Computed values

According to r²SCAN+D3(BJ), In3GaTe4 (P3m1) (remark: without LO-TO splitting) has a highest phonon wavenumber at q = 0 (without LO–TO splitting) of 247 cm⁻¹.
At the rigid-ion Morse (force field) level, ordered Zr₀.₅Ti₀.₅O₂ (I4̄m2, no. 119) (remark: without LO-TO splitting) shows a highest phonon wavenumber at q = 0 (without LO–TO splitting) of 939 cm⁻¹. Experimentally, Zr0.5Ti0.5O2 (zirconium titanate, Zr/Ti disordered, Pbcn) has a highest zone-centre phonon of 790 cm⁻¹ (powder, Raman spectroscopy).
According to PET-OMat-S (machine-learned potential), Sr₂PH (P3m1, no. 156) (remark: without LO-TO splitting) has a highest phonon wavenumber at q = 0 (without LO–TO splitting) of 736 cm⁻¹.
According to Stillinger-Weber (force field), ordered HgS₀.₅Se₀.₅ (P3m1, no. 156) (remark: without LO-TO splitting) has a highest phonon wavenumber at q = 0 (without LO–TO splitting) of 339 cm⁻¹.